{"formula": "orthorhombic Fe2Ge", "sg": "Cmcm", "xc": "r2SCAN", "heat of formation [eV per atom]": 0.06}
{"formula": "CrFe2GaGe2", "sg": "Cmmm", "xc": "r2SCAN", "mean atomic volume [A^3/atom]": 15.2}
{"formula": "orthorhombic GdCu2", "sg": "Imma", "xc": "PBE", "modulus of elasticity in shear [GPa]": 22.3, "E [GPa]": 61}
{"formula": "tetragonal MgHf3OsRh3", "sg": "P4/nmm", "xc": "PBE", "mean atomic volume [A^3/atom]": 16.9}
{"formula": "tetragonal K2CdSiS4", "sg": "I-42m", "xc": "HSEsol", "calculated energy gap [eV]": 4.10}
{"formula": "příbramite (copper antimony diselenide)", "sg": "Pnma", "xc": "HSEsol", "mean atomic volume [A^3/atom]": 23.1}
{"formula": "orthorhombic Li4Y3Mg2Si5", "sg": "Immm", "xc": "PBE", "heat of formation [eV per atom]": -0.42}
{"formula": "tetragonal manganese silicon diphosphide", "sg": "I-42d", "xc": "HSE06", "calculated direct band gap [eV]": 2.28}
{"formula": "orthorhombic RbK2Pd2Au5", "sg": "Cmmm", "xc": "r2SCAN", "mean atomic volume [A^3/atom]": 26.2}
{"formula": "tetragonal ZrFe4As2", "sg": "P42/mnm", "xc": "a learned potential, quasi-harmonic to first order, on a structure that the potential relaxed and DFT didn't", "α_L (directional avg., 300 K, ML potential) [ppm/K]": 13.4, "average coefficient of linear thermal expansion between 300 and 1000 K from a machine-learned interatomic potential [ppm/K]": 14.1, "thermodynamic Grüneisen parameter at room temperature computed with a machine-learned interatomic potential": 1.99, "MLIP-predicted isochoric thermal pressure coefficient at room temperature [MPa/K]": 5.57, "a-axis CTE at room temperature (MLIP) [ppm/K]": 17.7, "linear thermal expansion coefficient along the b axis at room temperature from a machine-learned potential [ppm/K]": 17.7}
{"formula": "LiIrB", "sg": "Fddd", "xc": "PBE", "crystallographic density D_x [g/cm3]": 9.26, "energy relative to the most stable decomposition products [meV per atom]": 201, "atomisation energy per atom [eV per atom]": 5.38, "electronic density of states at the Fermi level N(E_F) [per eV per atom]": 0.18}
{"formula": "Cs2TlScF6", "sg": "Fm-3m", "xc": "HSE06", "calculated direct band gap [eV]": 6.60}
{"formula": "Lu2Ir5B4", "sg": "Fmmm", "xc": "r2SCAN", "heat of formation [eV per atom]": -0.79}
{"formula": "hexagonal Sc3Ir2Ga3", "sg": "P-6m2", "xc": "PBE", "mean atomic volume [A^3/atom]": 18.1}
{"formula": "orthorhombic uranium tetraboride", "sg": "Pmmm", "xc": "PBE", "mean atomic volume [A^3/atom]": 10.2, "experiment": "UB4 (P4/mbm): volume = 9.96 Å³/atom (diffraction)"}
{"formula": "cubic Ba6ZrO8", "sg": "Fm-3m", "xc": "HSE06", "heat of formation [eV per atom]": -2.81}
{"formula": "rhombohedral Mn6Be7", "sg": "R-3m", "xc": "r2SCAN", "heat of formation [eV per atom]": -0.11}
{"formula": "orthorhombic SrBiO2Br", "sg": "Cmcm", "xc": "HSEsol", "magnetic moment [μB/atom]": 0.00}
{"formula": "tetragonal LaZnPO", "sg": "P4/nmm", "xc": "an optimally tuned hybrid (PBE-based)", "tuned fraction of short-range exact exchange [%]": 20.2, "spread of the Wannier function used for tuning [Å²]": 3.59}
{"formula": "NaMg3InTe5", "sg": "P3m1", "xc": "r²SCAN+rVV10", "mean atomic volume [A^3/atom]": 31.9}
{"formula": "rhombohedral Lu2I3Cl3", "sg": "R32", "xc": "HSE06", "calculated direct band gap [eV]": 4.28}
{"formula": "tetragonal Na2ZnH4", "sg": "I-42d", "xc": "r2SCAN", "mean atomic volume [A^3/atom]": 14.1}
{"formula": "monoclinic TlAgP2S6", "sg": "C2", "xc": "r²SCAN+rVV10", "heat of formation [eV per atom]": -0.28}
{"formula": "orthorhombic SmTmO2Cl2", "sg": "Pmma", "xc": "PBE", "heat of formation [eV per atom]": -3.07}